[r2SCAN meta-GGA] V7Co5H10 (space group P4/mmm): volume = 7.9 Å^3/atom
[r2SCAN meta-GGA] AlFeMn2Ti2 (space group Cmcm): volume = 14.4 Å^3/atom
[r2SCAN meta-GGA] SiP2O7 (space group P21): volume = 11.1 Å^3/atom [expt.: SiP2O7 (P21/c): volume 10.88 Å³/atom (diffraction)]
[r2SCAN meta-GGA] MoZr3N5 (space group P21/m): volume = 11.8 Å^3/atom
[r2SCAN+rVV10] AlMn3As3 (space group Cm): volume = 18.8 Å^3/atom
[r2SCAN+U] FeSrSi2O6 (space group Pbca): volume = 11.8 Å^3/atom
[r2SCAN+rVV10] AlScTe3 (space group Pnma), spin-paired calculation: volume = 32.0 Å^3/atom
[r2SCAN+U+rVV10] AgFeSe2O6 (space group R-3): volume = 12.9 Å^3/atom [expt.: AgFeSe2O6 (Pna21): volume 13.95 Å³/atom (diffraction)]